DFT results

Crystal	Symmetry	Case	observed	Functional	Remark	Result
Mg3O6Sc2	No. 160	-	-	r2SCAN	-	mh* (harmonic average over directions) 1.412 m_0
AuCrO2	P63/mmc	-	-	PBEsol	not the ground state	net magnetization 0.75 μ_B/atom
AlGa2P2Sb	No. 8	-	-	r2SCAN	-	polycrystalline transverse sound velocity 3.320 km s⁻¹; Debye temperature (elastic) 386.0 K
CsCu2BiCl6	R-3	at 1.5 GPa	-	DD-RSH-CAM	-	calculated min. direct gap 5.710 eV
N3NbTiZr	No. 44	-	-	MACE-MPA-0 (machine-learned potential)	-	G_VRH 89.98 GPa; VRH Young's modulus 242.7 GPa; ν (Hill average) 0.349; vL (polycrystal) 7.493 km s⁻¹; polycrystalline transverse sound velocity 3.611 km s⁻¹; Debye temperature (elastic) 543.6 K
Au2Cu2SnBi	I4mm	-	-	PBEsol	without LO-TO splitting	ω_max(Γ) 192 1/cm
Ni2PdPtSi2	No. 99	-	-	PBEsol	without LO-TO splitting	ω_max(Γ) 446 1/cm
CCdN2	No. 166	+1% biaxial strain in the (0001) plane, other dimensions held	-	r2SCAN+D3(BJ)-ATM	-	lowest optical-branch frequency at the BZ center (negative for an imaginary mode) 188.5 1/cm; average high-frequency dielectric constant 4.135; n_avg (long-wavelength limit, mean over directions) 2.034; optical birefringence (extraordinary minus ordinary) 0.645
C2LiLuO6	No. 148	-	-	PBEsol	-	atomic volume 10.4 A^3/atom
Bi12SnO20	I23	-1.2% uniaxial strain along [111]	unstrained Bi12SnO20 (I23): band gap 2.86 eV (powder, 295 K, diffuse reflectance)	PBEsol	-	calculated energy band gap 2.22 eV
ZrTe2	Fd-3m	-	-	MACE-MPA-0 (machine-learned potential)	-	lowest optical-branch frequency at the BZ center (negative for an imaginary mode) 43.45 1/cm
hcp In	P63/mmc	-	-	PBEsol	-	ρ0λ along c 6.244 10⁻¹⁶ Ω m²; structural energy difference relative to the I4/mmm form 12.62 meV per atom
CdPb3S2Se2	Pmm2	-	-	vdW-DF2	-	formation energy -0.64 eV atom⁻¹
Ba2La4O7S	No. 160	-	-	HSE06	-	calculated energy band gap 4.66 eV
AlGa3Ge4Pt4	No. 215	-	-	PET-MAD-S 1.6 (machine-learned potential)	-	polycrystalline transverse sound velocity 1.411 km s⁻¹; Debye temperature (elastic) 183.5 K
AuNi	No. 166	-	-	r2SCAN	-	DOS near EF (about ±0.4 eV) 0.752 states/eV per atom; spin polarization around the Fermi energy -60.92 %; maximum zone-centre vibrational frequency of the computational cell 232.5 1/cm; largest atomic spin magnetic moment 0.859 Bohr magnetons
Pb4Sr	No. 139	-	-	HSE06	-	calculated energy band gap 0.00 eV
Ge4LuTa	No. 38	-	-	r2SCAN	-	atomic volume 18.0 A^3/atom
N6NbTiZr4	No. 156	-	-	SevenNet-0 (machine-learned potential)	-	formation energy -1.57 eV atom⁻¹
CN2Nb3Ru	No. 44	-	-	r2SCAN+SOC	-	DOS near EF (about ±0.2 eV) 0.532 states/eV per atom
CuMo	No. 59	-	-	PBEsol	-	DOS near EF (about ±0.2 eV) 0.625 states/eV per atom; average Fermi velocity 4.098 10⁵ m/s; Drude plasma energy ħω_p averaged over directions 4.996 eV; bare in-plane plasma frequency ωp,ab 5.189 eV; Drude plasma energy ħω_p along the c axis 4.585 eV; bulk resistivity × MFP, directional mean 10.46 10⁻¹⁶ Ω m²
CsLiS2Zn	No. 119	-	-	PET-OMat-S (machine-learned potential)	-	atomic volume 23.8 A^3/atom
ScTa3	No. 194	-	-	r2SCAN	-	DOS near EF (about ±0.2 eV) 0.975 states/eV per atom
ordered Mg1.5Zn0.5Au	No. 123	-	-	HSE06	-	calculated energy band gap 0.00 eV
Cu2HfMn2Zn	No. 44	-	-	MACE-MPA-0 (machine-learned potential)	-	G_VRH 54.75 GPa; VRH Young's modulus 143.9 GPa; maximum zone-centre vibrational frequency of the computational cell 298.9 1/cm; ν (Hill average) 0.314; vL (polycrystal) 4.566 km s⁻¹; polycrystalline transverse sound velocity 2.378 km s⁻¹
LuSbI6	C2	-	-	MS-B86bl	doubtful: it includes the strain energy of another functional's geometry	formation energy -0.86 eV atom⁻¹
Ge3SSe2	No. 15	-	-	WC	doubtful: it includes the strain energy of another functional's geometry	formation energy -0.30 eV atom⁻¹
Br3CsIn	No. 44	-4.5% biaxial strain in the (001) plane, other dimensions held	-	SG4	-	calculated energy band gap 2.58 eV
CuO3Si	No. 51	+3% uniaxial strain along [010]	-	r2SCAN+rVV10	not the ground state	net magnetization 0.20 μ_B/atom
AgBr6NaSn2	No. 146	-	-	r2SCAN	-	lowest optical-branch frequency at the BZ center (negative for an imaginary mode) 29.57 1/cm
Al2HfSi	No. 119	-	-	r2SCAN	-	resistivity ρ at 300 K 21.4 μΩ cm
Br6Na2Th	No. 162	-	-	BEEF-vdW	-	G_VRH 5.14 GPa; VRH Young's modulus 13.20 GPa; c11 25.49 GPa; c12 7.75 GPa; c13 4.23 GPa